DFT results

Task: estimate the linear response in r²SCAN result for Sr2RhGe (space group R3m).
Answer: λep 0.50

Task: estimate the PBEsol, with the gap widened to HSE06's result for LuBiO3 (space group R3c).
Answer: optical dielectric constant ε∞ with the gap opened to match HSE06 4.4 and static relative permittivity εr with the bandgap opened to match HSE06 15.8

Task: estimate the HSE result for Sn2O(PO4)2 (space group C2/m).
Answer: lattice thermal conductivity along the most conductive direction at room temperature from the Boltzmann transport equation with HSE06 5.18 W m⁻¹ K⁻¹

Task: estimate the r²SCAN result for Cu2 Li2 P2 Sr1 (space group R-3m).
Answer: magnetic moment per atom 0.0 Bohr magnetons per atom

Task: estimate the r²SCAN+rVV10 result for Ba1 Ge7 P12 (space group R-3).
Answer: magnetic moment per atom 0.0 Bohr magnetons per atom

Experimentally, SrO (Fm-3m) has a thermal conductivity of 10 W/(m K) (300 K).
Q: What does Boltzmann equation in PBEsol give for rock-salt SrO (space group Fm-3m) (temperature: 300)?
A: The average phonon thermal conductivity at room temperature from Boltzmann transport with the PBEsol functional is 11.51 W m⁻¹ K⁻¹, the phonon thermal conductivity κph in the direction where it is lowest, from the Boltzmann equation with the PBEsol functional at room temperature is 11.51 W m⁻¹ K⁻¹, the ratio of highest to lowest directional lattice thermal conductivity at room temperature from the Boltzmann transport equation with PBEsol is 1.00, the mean frequency-normalised phonon broadening at room temperature from Boltzmann transport with the PBEsol functional is 3.27 % and the coherence fraction κC/κL at room temperature (PBEsol, BTE) is 1.04 %.

Q: What does DD-RSH-CAM with spin-orbit coupling give for Li3Ca2SbO6 (space group Fddd)?
A: The calculated band gap Eg is 7.0 eV.

When In0.5Al0.5P (zincblende random alloy, F-43m) is measured, the smallest direct gap is 2.6 eV (film, low-temperature optical absorption).
Task: estimate the DD-r²SCANH with spin-orbit coupling result for ordered In0.5Al0.5P (space group P-4m2).
Answer: calculated band gap Eg 2.4 eV

Task: estimate the Meep, on r²SCAN with the gap of HSE06 result for O12 Pr2 W3 (space group C2/c).
Answer: 193 nm extinction ratio as a wire-grid polarizer 21.3 dB and TM transmittance of the wire-grid polarizer at 193 nm 24 %

Task: estimate the r²SCAN result for Al1 In1 S2 Se1 (space group Cc) (temperature: 300).
Answer: largest principal value of the r2SCAN BTE lattice thermal conductivity tensor at room temperature 4.37 W m⁻¹ K⁻¹, κL (avg., isotopically pure, 300 K, r2SCAN-BTE) 3.34 W m⁻¹ K⁻¹, four-phonon scattering fraction for heat-carrying modes at room temperature from the Boltzmann transport equation with r2SCAN 6.6 %, κ-weighted median phonon MFP (r2SCAN, BTE, 300 K) 110.6 nm, lattice thermal conductivity along the a axis at room temperature from the Boltzmann transport equation with r2SCAN 3.04 W m⁻¹ K⁻¹ and b-axis lattice thermal conductivity at room temperature from the Boltzmann transport equation with r2SCAN 3.16 W m⁻¹ K⁻¹

Task: estimate the Boltzmann equation in r²SCAN result for Gd2O3 (space group Ia-3) (temperature: 300).
Answer: mean relative spectral width of the phonon modes at room temperature from Boltzmann transport theory at the r²SCAN level 1.53 %

Task: estimate the r²SCAN with independent particles and HSE06's gap, at 589 nm result for dolomite-type SrSn(BO3)2.
Answer: birefringence Δn at 589 nm for a photon energy below the direct gap 0.069 and refractive index at 589 nm (for photon energies below the direct gap) 1.72

Task: estimate the G0W0 with the Bethe-Salpeter equation (from r²SCAN) result for SrTeO4 (space group P21/c).
Answer: calculated Eg^opt (G0W0+BSE) 4.46 eV, G0W0-BSE energy of the first direct exciton 4.47 eV and lowest singlet exciton binding energy based on G0W0 quasiparticle energies 0.936 eV

Q: What does r²SCAN+rVV10 give for Tl2Hg3Se4 (space group C2/c)?
A: The formation energy per atom is -0.3 eV per atom.

Task: estimate the r²SCAN+rVV10 result for Fe4 Ir1 (space group R-3m).
Answer: magnetic moment per atom 2.4 Bohr magnetons per atom

Q: What does r²SCAN+rVV10 give for a (210) slab of As1 Mg2 P3 Sn2 (space group C2)?
A: The surface energy γ is 0.9 J/m².

Q: What does HSE give for NaCa4B3N6 (space group Im-3m)?
A: The calculated Eg (direct) is 3.93 eV.

Q: What does r²SCAN give for Y2CTe (space group P63/mmc)?
A: The modulus of rigidity is 62 GPa and the E-modulus is 151 GPa.

Q: What does HSE06, on the structure from r²SCAN+U, of the electrons alone, at long wavelengths give for nickel germanate (space group Fd-3m)?
A: The optical anisotropy Δn is 0.000 and the refractive index is 2.029.

Q: What does r²SCAN give for Ba2 O6 Os1 Zn1 (space group Fm-3m)?
A: The atomic volume is 13 Å³/atom.

Task: estimate the r²SCAN+rVV10 result for the (20-1) surface of Co3PtTe8 (space group C2/m) (no spin).
Answer: electron work function 5.1 eV

Task: estimate the r²SCAN result for Ca2Mg(BO3)2 (space group C2/m).
Answer: atomic volume 10 Å³/atom

Q: What does r²SCAN give for a (011) slab of Au1 La1 Li2 (space group Pmmn)?
A: The electron work function is 2.6 eV.

Q: What does r²SCAN give for Ba2 In1 Li2 (space group P4/mbm)?
A: The modulus of rigidity is 7 GPa and the E-modulus is 18 GPa.